Formula & Symmetry & observed & Functional & Remark & Result \\
\hline
Pb3La2 & P-1 & - & r²SCAN & - & mean atomic volume 32 Å³ per atom \\
Ti2Ca2SrO7(100) & Cmc21 & - & r²SCAN & on (100), next to Ca and O & dissociative chemisorption energy of H2 with fragments on neighbouring sites at the r²SCAN level 0.01 eV \\
AgSb2F12 & P-1 & volume 14.65 Å³/atom (diffraction) & r2SCAN+rVV10 & - & mean atomic volume 14 Å³ per atom \\
GaCdSbSe & Pca21 & - & r2SCAN+rVV10 & - & shear modulus 23 GPa; Young's modulus E 60 GPa \\